DFT results

Q: What does DD-r2SCANH give for triclinic ordered AuTlI1.5Br2.5 (P1)?
A: The theoretical energy band gap is 1.31 eV.

Q: What does HSE06 give for GaAl3PAs3 (Cm) (-1.5% biaxial strain in the (010) plane, other dimensions held)?
A: The theoretical energy band gap is 2.00 eV.

Task: estimate the PBEsol result for monoclinic AgMgCuSe2 (P2/c).
Answer: theoretical energy band gap 0.85 eV

Task: estimate the HSE06 result for trigonal MgIr2Sn2 (P-3m1) (+1.5% biaxial strain in the (11-20) plane, other dimensions held).
Answer: theoretical energy band gap 0.00 eV

Q: What does HSE12s give for tetragonal Ta4W (I4/m)?
A: The theoretical energy band gap is 0.00 eV.

Task: estimate the LDA result for trigonal AlTe (P-3m1).
Answer: theoretical energy band gap 0.50 eV

Q: What does HSE06 give for rhombohedral ordered MgS0.5Se0.5 (R-3m)?
A: The theoretical energy band gap is 2.88 eV.

Task: estimate the HSE06 result for LiAgGa2S4 (I-42m).
Answer: theoretical energy band gap 2.57 eV

Q: What does LC-ωPBE give for delafossite AgAlO2 (R-3m)?
A: The theoretical energy band gap is 8.34 eV.
Measurements on it find a band gap of 3.2 eV (3-layer polytype, powder, diffuse reflectance).

Task: estimate the HSE06+D3(BJ) result for tetragonal CuH4WNS4 (I-4).
Answer: theoretical energy band gap 2.42 eV

Task: estimate the r2SCAN result for tetragonal ZrRh2Li (P4/mmm) (+2.4% shear strain between [110] and [001]).
Answer: theoretical energy band gap 0.00 eV

Task: estimate the PBEsol result for cubic AuInSn (F-43m).
Answer: theoretical energy band gap 0.00 eV

Q: What does MN15 give for orthorhombic ordered In0.25Al0.75P0.75As0.25 (Pmm2) (at 3 GPa)?
A: The theoretical energy band gap is 3.15 eV.

Q: What does HSE06 give for rhombohedral Sb3Se2 (R-3m)?
A: The theoretical energy band gap is 0.00 eV.

Task: estimate the AM05 result for orthorhombic CaNiAgSi2 (F222).
Answer: theoretical energy band gap 0.00 eV

Q: What does HSE12s give for orthorhombic ordered SrAuP0.5Sb0.5 (Amm2)?
A: The theoretical energy band gap is 0.00 eV.

Task: estimate the HSE06 result for tetragonal KBaSeBr (P4/mmm).
Answer: theoretical energy band gap 3.25 eV

Task: estimate the r2SCANh result for rhombohedral Ga7P3As3Sb (R3m) (+2.4% uniaxial strain along [0001]).
Answer: theoretical energy band gap 0.50 eV

Task: estimate the HISS result for monoclinic AgNCO (P2_1/m) (-1% biaxial strain in the (001) plane).
Answer: theoretical energy band gap 5.17 eV

Task: estimate the HSE12 result for orthorhombic ordered MoSi0.5Ge0.5 (Cmmm).
Answer: theoretical energy band gap 0.00 eV

Task: estimate the r2SCAN result for rhombohedral Pt3Ga (R-3m).
Answer: theoretical energy band gap 0.00 eV

Task: estimate the HSE06 result for Nb4Mo3Pt (Pmmm) (+4.5% biaxial strain in the (001) plane, other dimensions held).
Answer: theoretical energy band gap 0.00 eV

Task: estimate the HISS result for tetragonal TaNi4 (I4/m).
Answer: theoretical energy band gap 0.00 eV

Task: estimate the HSE06 result for orthorhombic Sr2CuO3 (Immm) (-2% uniaxial strain along [001]).
Answer: theoretical energy band gap 0.00 eV
Experimentally, unstrained Sr2CuO3 (Immm) has an optical gap of 1.5 eV (roughly, the absorption edge, at an unstated temperature).

Q: What does r2SCAN give for tetragonal Cu4ZrS4 (I-42m) (+1.6% biaxial strain in the (110) plane, other dimensions held)?
A: The theoretical energy band gap is 1.92 eV.

Q: What does HSE06 give for rhombohedral MnTiF6 (R-3) (on the lattice of MnNiF6)?
A: The theoretical energy band gap is 3.76 eV.

Task: estimate the EV93 result for Cd2MgSeTe2 (P3m1).
Answer: theoretical energy band gap 1.13 eV

Task: estimate the HSE06 result for orthorhombic Hg2ZnSeTe2 (Imm2).
Answer: theoretical energy band gap 0.35 eV

Task: estimate the GW (G₀W₀@r2SCAN) result for tetragonal Y2VPO8 (I-4m2).
Answer: theoretical energy band gap 5.74 eV

Task: estimate the HISS result for tetragonal Lu2RuAgC (P4/mmm) (on the lattice of La2RuAgC).
Answer: theoretical energy band gap 0.00 eV

Q: What does HSE06 give for triclinic In5GaAs3PSb2 (P1) (-2.4% biaxial strain in the (010) plane)?
A: The theoretical energy band gap is 0.38 eV.

Task: estimate the HSE06 result for Ag8Ge (I4/mmm).
Answer: theoretical energy band gap 0.00 eV